Simulation summary

Q: What does PBE+U give for BiNi3F12 (Im-3m)?
A: The largest spin moment on one atom is 1.720 μB.

Q: What does TPSS give for CuWS4 (P-1)?
A: The density of states within about 0.4 eV of the Fermi level is 0.423 states/eV per atom.

Q: What does DFT (PBE) give for AgBaGaF₆ (P312)?
A: The bulk modulus is 50 GPa.

Measurements on Si2N2O (Cmc21) find a volume of 11.82 Å³/atom (diffraction).
Task: estimate the PBE+D3(BJ) result for disilicon dinitride oxide (Cmc2₁).
Answer: volume 11.8 Å³ per atom

Q: What does DFT-LDA give for Sc3TiAl2O9 (P4/mmm) (remark: doubtful)?
A: The density of states within about 0.4 eV of the Fermi level is 0.217 states/eV per atom.

Q: What does DFT-LDA give for TiSiC₂ (P3m1) (+1% (0001) biaxial strain)?
A: The volume is 11.6 Å³ per atom.

Q: What does PET-MAD-S 1.6 (machine-learned potential) give for HfMoN₂ (P-6m2) (-1% (0001) biaxial strain) (remark: without LO-TO splitting)?
A: The top optical phonon is 666 cm⁻¹.

Task: estimate the PET-MAD-S 1.6 (machine-learned potential) result for Ta₂Nb₃N₅ (R-3m).
Answer: lowest optical phonon at the zone centre (negative if imaginary) 56.01 cm⁻¹

Task: estimate the MEAM (force field) result for CsCl-type CoFe (-2% uniaxial strain parallel to [110]).
Answer: energy relative to the unstrained cell 2.842 meV/atom and uniaxial stress, positive in tension -3.731 GPa

Task: estimate the DFT (PBEsol) result for PtNi₂ (I4/mmm) (+1.6% uniaxial strain parallel to [110]).
Answer: calculated band gap 0.00 eV

Task: estimate the PBE0 result for TaNb3As2Bi2 (Cm).
Answer: calculated band gap 0.00 eV

Task: estimate the HSE06@PBE result for ZrHf₂SSe₅ (P3m1) (+1% [0001] uniaxial strain, lateral dimensions fixed).
Answer: calculated band gap 1.17 eV

Task: estimate the DFT (PBE) result for SiSn (I-4m2).
Answer: lowest optical phonon at the zone centre (negative if imaginary) 46.86 cm⁻¹

In the lab, RbI (Fm-3m) shows a volume of 49.47 Å³/atom (diffraction).
Q: What does DFT (PBE) give for B2 rubidium iodide?
A: The volume is 45.2 Å³ per atom.

Q: What does r2SCAN meta-GGA give for Mo₃Cr₃Si₂ (R32)?
A: The energy of formation is -0.18 eV per atom.

Task: estimate the r2SCAN meta-GGA result for ErNbInC (P6₃mc).
Answer: net moment 0.75 μB per atom

Task: estimate the PET-MAD-S 1.6 (machine-learned potential) result for corundum-type In2O3 (R-3c) (+1.5% shear strain between [1-100] and [0001]).
Answer: energy relative to the unstrained cell 0.591 meV/atom and shear stress 0.999 GPa

Task: estimate the r2SCAN meta-GGA result for Sn₂Ge₂C (Cm).
Answer: volume 21.9 Å³ per atom

Q: What does PBE+D3(BJ) give for InGa₃Se₂S₂ (P3m1)?
A: The energy of formation is -0.60 eV per atom.

Q: What does RPBE give for GeSi3O8 (P2/m) (remark: doubtful: it includes the strain energy of another functional's geometry)?
A: The energy of formation is -2.03 eV per atom.

Q: What does PET-OMAD-S (machine-learned potential) give for LiTiAg₂ (Fm-3m)?
A: The volume is 15.8 Å³ per atom.

Task: estimate the MACE-MPA-0 (machine-learned potential) result for CoRu₃Ge₂Si₂ (Pm).
Answer: shear modulus (Hill average) 97.35 GPa, Young's modulus (Hill average) 247.9 GPa, Poisson's ratio (Hill average) 0.273, longitudinal speed of sound in a polycrystal 6.101 km/s, transverse speed of sound in a polycrystal 3.408 km/s and elastic Debye temperature 469.2 K

Q: What does SevenNet-l3i5 (machine-learned potential) give for Ba₂Sc₂CAs₂ (P-6m2)?
A: The lowest optical phonon at the zone centre (negative if imaginary) is 43.41 cm⁻¹.

Task: estimate the GFN1-xTB (tight binding) result for willemite-II silicon nitride (I-43d) (+1.5% [111] uniaxial strain, lateral dimensions fixed) (remark: doubtful).
Answer: hole mass (harmonic mean over directions) 2.412 m_e